Calculated properties

Compound  Symmetry  System  Method  Result  experimental value
RbHTe  No. 26  -  DD-RSH-CAM with spin-orbit coupling  computed DD-RSH-CAM Eg(min. direct) − Eg(fundamental) 0.00 eV  -
Cu3Au-type Ni3Sn  -  -  PBE  mean atomic volume 13 Å3/atom  volume 13.03 Å³/atom (diffraction)
Bi2Sn2Te5  No. 164  -  HSE06  computed smallest direct gap 0.81 eV  -
AgTeS  No. 10  -  r²SCAN  mean atomic volume 25 Å3/atom  -
MoO3·H2O  No. 8  -  r2SCAN+rVV10  mass per unit volume 3.59 g/cc; decomposition energy ΔEd (compound minus competing phases) 28 meV/atom; cohesion energy 4.78 eV per atom  H2MoO4 (phase not stated): density 3.112 g/cm³
ZrAuGa  No. 187  -  r²SCAN  phonon-limited resistivity at room temperature along the most conductive direction (r2SCAN) 45.05 μΩ·cm; resistivity anisotropy ρ_max/ρ_min (r2SCAN) 2.11; phonon contribution to the resistivity at 77 K (Ziman formula, r2SCAN meta-GGA) 10.02 μΩ·cm; temperature coefficient of the phonon-limited resistivity at room temperature in r2SCAN 0.352 % per K; Drude mean free time of electrons at room temperature from the r2SCAN functional 17.6 fs; plasma energy ħω_p (r2SCAN) 2.25 eV  -
HfZrSe4S2  No. 6  -  r²SCAN  high-frequency dielectric constant ε∞ 9.20  -
Li2FeCrO4  R-3m  -  r2SCAN+U  largest local moment 3.99 μ_B; μ0M 0.00 T; E(lowest non-FM order) − E(FM) -3 meV per magnetic atom  -
LiAlI4  Pc  -  r2SCAN+rVV10  mean atomic volume 38 Å3/atom  -
full-Heusler LiRhGa2  -  -  linear response in PBEsol  electron-phonon coupling constant λ 0.73  electron–phonon coupling constant 0.52 (polycrystal, by McMillan's formula, inverted McMillan formula from Tc and the Debye temperature)
Cs2K2CdP2  No. 166  element: K  r2SCAN+rVV10  frequency of the softest of the zone-centre optic and cell-doubling modes from r2SCAN with van der Waals interactions 18 cm^-1  -
NH4AgMoS4  I-4  -  r2SCAN+rVV10  magnetic moment 0.0 μ_B/atom  -
ScBr2O4(ClO2)  No. 5  -  r²SCAN  mean atomic volume 18 Å3/atom  -
CdCN2  No. 166  compare: mixture  RPBE  V0 (RPBE) 14.27 Å3/atom; RPBE formation energy 0.188 eV per atom  volume 13.10 Å³/atom (diffraction)
wurtzite LaN  P63mc  -  r²SCAN  ΔHf -1.5 eV per atom  LaN (Fm-3m): formation enthalpy -72 kcal/mol (298 K)
BaNH  No. 107  species: NH3  r²SCAN  average energy required to remove all NH3 2.59 eV per molecule; total mass fraction releasable as NH3 3.7 %  -